First-principles data

Compound, Space group, Case, Method, Result, experimental value
C1 Ge2 Si3, "I4̄m2, #119", "-3.6% uniaxial strain along [110], other dimensions held", PET-OMAD-S (machine-learned potential), lowest zone-centre optic mode frequency (negative when imaginary) 86.77 cm^-1, -
BaAl2Te4, I422, -, PBEsol, lowest zone-centre optic mode frequency (negative when imaginary) 26.34 cm^-1; isotropic average of the lattice thermal conductivity tensor at 300 K 1.495 W/m·K; 300 K lattice thermal conductivity (LTC) transverse to the c axis 0.950 W/m·K; c-axis phonon thermal conductivity κph at T = 300 K 2.585 W/m·K; direction-averaged lattice contribution to the thermal conductivity at 300 K with every element isotopically pure 1.508 W/m·K, -
Li1 Na1 O4 Se1, "I4̄, #82", -, PBEsol+D3, lowest zone-centre optic mode frequency (negative when imaginary) 112.7 cm^-1, -
Ta4MnCo, I422, -, PET-OMat-S (machine-learned potential), lowest zone-centre optic mode frequency (negative when imaginary) 72.94 cm^-1, -
Al1 Ni2 Pt1, "I4̄m2, #119", -, PBEsol, lowest zone-centre optic mode frequency (negative when imaginary) 139.6 cm^-1, -
CuAuAgIn2, P3m1, -, MACE-MPA-0 (machine-learned potential), lowest zone-centre optic mode frequency (negative when imaginary) 44.17 cm^-1, -
WO₂ (tungsten dioxide), "Fm3̄m, #225", -, PET-OMat-S (machine-learned potential), lowest zone-centre optic mode frequency (negative when imaginary) 411.4 cm^-1, -
Al2 As2 Bi1 In1, "P3m1, #156", -, r2SCAN, lowest zone-centre optic mode frequency (negative when imaginary) 36.53 cm^-1, -
Ga2 Ni2 Sn1, "P3̄m1, #164", -3% biaxial strain in the (0001) plane, PBEsol, lowest zone-centre optic mode frequency (negative when imaginary) 120.2 cm^-1, -
Ga3 N4 Y1, "I4̄2m, #121", -, r2SCAN+D3(BJ), lowest zone-centre optic mode frequency (negative when imaginary) 177.7 cm^-1; mean electronic dielectric constant ε∞ 6.035; zero-frequency electronic refractive index (directional average) 2.457; birefringence n∥ − n⊥ relative to the optic axis -0.006, -
Fe1 Nb2 O9 Pb3, "P3̄m1, #164", on the lattice of Ba3FeNb2O9, PBEsol, lowest zone-centre optic mode frequency (negative when imaginary) -90.82 cm^-1, -
2H-tantalum diselenide, "P6₃/mmc, #194", -, rev-vdW-DF2, lowest zone-centre optic mode frequency (negative when imaginary) 13.74 cm^-1, -
AlSb, F-43m, +1.6% biaxial strain in the (110) plane, r2SCAN, lowest zone-centre optic mode frequency (negative when imaginary) 303.7 cm^-1; isotropic average of the lattice thermal conductivity tensor at 300 K 65.18 W/m·K; direction-averaged lattice contribution to the thermal conductivity at 300 K with every element isotopically pure 70.60 W/m·K, "unstrained AlSb (F-43m): thermal conductivity 57 W/(m K) (300 K, handbook value)"
Ge7C, Amm2, -, LDA, lowest zone-centre optic mode frequency (negative when imaginary) 57.12 cm^-1, -
Mg4GeS5, I4, -, r2SCAN, lowest zone-centre optic mode frequency (negative when imaginary) 96.41 cm^-1; mean electronic dielectric constant ε∞ 7.232; zero-frequency electronic refractive index (directional average) 2.689, -
C2 Co4 Cu1 Fe1 Sc2, "I4/mmm, #139", at 2 GPa, PBEsol, lowest zone-centre optic mode frequency (negative when imaginary) 78.25 cm^-1, -
ordered SnS₀.₂₅Se₀.₅Te₀.₂₅, "P4/mmm, #123", -, PBEsol, lowest zone-centre optic mode frequency (negative when imaginary) -73.51 cm^-1, -
MnCo2Ge, Fm-3m, -4.5% biaxial strain in the (001) plane, PET-OMat-S (machine-learned potential), lowest zone-centre optic mode frequency (negative when imaginary) 199.4 cm^-1, -
Al1 As2 B1, "R3m, #160", -3% uniaxial strain along [1-100], PBEsol, lowest zone-centre optic mode frequency (negative when imaginary) 81.51 cm^-1, -
Bi1 Na3 Se4, "I4̄2m, #121", -, MACE-MPA-0 (machine-learned potential), lowest zone-centre optic mode frequency (negative when imaginary) 33.09 cm^-1, -
Ga2 Hf1 Ni4 Y1, "P6̄m2, #187", -, PBEsol, lowest zone-centre optic mode frequency (negative when imaginary) 94.72 cm^-1; ab-plane electron-phonon resistivity at 300 K 17.54 μΩ-cm; c-axis ρe-ph at 300 K 44.99 μΩ-cm; EPC constant λ 0.375; mean free path le of conduction electrons at 300 K 5.457 nm, -
Al1 Br1 H1, "Immm, #71", on the lattice of TlHBr, PBEsol, lowest zone-centre optic mode frequency (negative when imaginary) -160.4 cm^-1; mean electronic dielectric constant ε∞ 4.737; zero-frequency electronic refractive index (directional average) 2.176, -
As1 Ga2 In1 Sb2, "Cm, #8", -, r2SCAN, lowest zone-centre optic mode frequency (negative when imaginary) 49.25 cm^-1; isotropic average of the lattice thermal conductivity tensor at 300 K 13.42 W/m·K; direction-averaged lattice contribution to the thermal conductivity at 300 K with every element isotopically pure 13.55 W/m·K, -
spinel cadmium aluminate, "Fd3̄m, #227", +1.5% shear strain between [110] and [001], r2SCAN, lowest zone-centre optic mode frequency (negative when imaginary) 140.7 cm^-1; mean electronic dielectric constant ε∞ 3.442; zero-frequency electronic refractive index (directional average) 1.855, -
F5 N2 P1, "P1, #1", -, r2SCAN+D3(BJ), lowest zone-centre optic mode frequency (negative when imaginary) 34.40 cm^-1, -
Ti2AuH2, I4/mmm, -, HSE06, lowest zone-centre optic mode frequency (negative when imaginary) 127.7 cm^-1, -
H1 I1 Lu1, "R3̄m, #166", -, r2SCAN+D3(BJ), lowest zone-centre optic mode frequency (negative when imaginary) 50.45 cm^-1, -
hexagonal vanadium diboride, -, -, r2SCAN, lowest zone-centre optic mode frequency (negative when imaginary) 480.1 cm^-1, -
CsRbLi2Zn2O4, C222, "+2% uniaxial strain along [001], other dimensions held", r2SCAN, lowest zone-centre optic mode frequency (negative when imaginary) 44.10 cm^-1; mean electronic dielectric constant ε∞ 3.416; zero-frequency electronic refractive index (directional average) 1.848, -
La3Au, P4/mmm, -, PBEsol, lowest zone-centre optic mode frequency (negative when imaginary) 41.85 cm^-1, -
ordered InAl₀.₅Ga₀.₅BSb₃, "P1, #1", -, r2SCAN, lowest zone-centre optic mode frequency (negative when imaginary) 46.28 cm^-1, -
MoW2N6, C222, at 1 GPa, PBEsol, lowest zone-centre optic mode frequency (negative when imaginary) 13.74 cm^-1, -